Be4Te3Se in Amm2 was studied in AM05, where its calculated energy band gap equals 1.80 eV. Within hybrid DFT (HSE06), In2Ga2P2SbAs in P2 is found to have a calculated energy band gap of 0.60 eV. AgCd2AlTe4 (silver cadmium aluminum telluride) in I-42m (ε_biax = +3% in the (001) plane) was studied in hybrid DFT (HSE06), where its calculated energy band gap equals 1.64 eV. Within HISS, MgCd4Hg3S8 (magnesium cadmium mercury sulfide) in P3m1 is found to have a calculated energy band gap of 1.73 eV. MgBiO3 in R-3 (-1% biaxial strain in the (10-10) plane) was studied in DFT (PBEsol), where its calculated energy band gap equals 0.85 eV. Y4Te5Se3 in Fmm2 was studied in optPBE-vdW, where its calculated energy band gap equals 0.00 eV. Within RS-DDH, Sc4TiO8 (scandium titanium oxide) in C2/m is found to have a calculated energy band gap of 4.97 eV. CoI3 (cobalt iodide) in R-3 (under 3 GPa) was studied in DD-r2SCANH, where its calculated energy band gap equals 1.27 eV. NaLuS2 in R-3m was studied in hybrid DFT (HSE06), where its calculated energy band gap equals 3.23 eV. Within DFT (PBEsol), PbZn4Se3Te2 in R3m is found to have a calculated energy band gap of 0.00 eV. Zn8S3Se5 in R3m was studied in WC, where its calculated energy band gap equals 1.46 eV. MgHgS2 in R-3m (-0.5% biaxial strain in the (0001) plane) was studied in SCAN+rVV10, where its calculated energy band gap equals 1.79 eV. AgCu2VSe4 (silver copper vanadium selenide) in P-42m was studied in HISS+SOC, where its calculated energy band gap equals 2.03 eV. Within DFT (PBEsol), TiFeTe in F-43m is found to have a calculated energy band gap of 0.98 eV. Within PBEsol+SOC, VIrO4 (vanadium iridium oxide) in Cmmm is found to have a calculated energy band gap of 0.00 eV. Within PBE0, LiHSe in Ama2 is found to have a calculated energy band gap of 4.47 eV. CaIn2O4 in Cmcm (+0.5% biaxial strain in the (100) plane) was studied in mTASK, where its calculated energy band gap equals 3.26 eV. In experiments on unstrained CaIn2O4 (orthorhombic, Pnma), the band gap is 3.88 eV (powder, diffuse reflectance). Within DFT (PBEsol), monoclinic InNbO4 (under 8 GPa) is found to have a calculated energy band gap of 3.41 eV. Within DFT (r2SCAN), intermetallic AuIn in P4/nmm is found to have a calculated energy band gap of 0.00 eV. In experiments on AuIn (phase not stated), the band gap is 0 eV (a metal, no gap). GeSi2 in I41/amd (-1% [100] uniaxial strain) was studied in sX-LDA, where its calculated energy band gap equals 0.66 eV. Within DFT (r2SCAN), PbTe2 (lead telluride) in Pa-3 is found to have a calculated energy band gap of 0.46 eV. Within RS-DDH+SOC, CaHfGeO5 in C2/c (ε_biax = +2% in the (001) plane) is found to have a calculated energy band gap of 6.45 eV. Pb2ZnO2I2 in C2/m was studied in B3LYP, where its calculated energy band gap equals 3.55 eV. delafossite AgAlO2 in R-3m was studied in r2SCAN0, where its calculated energy band gap equals 3.88 eV. When it is measured, the optical gap is 3.6 eV (powder, diffuse reflectance).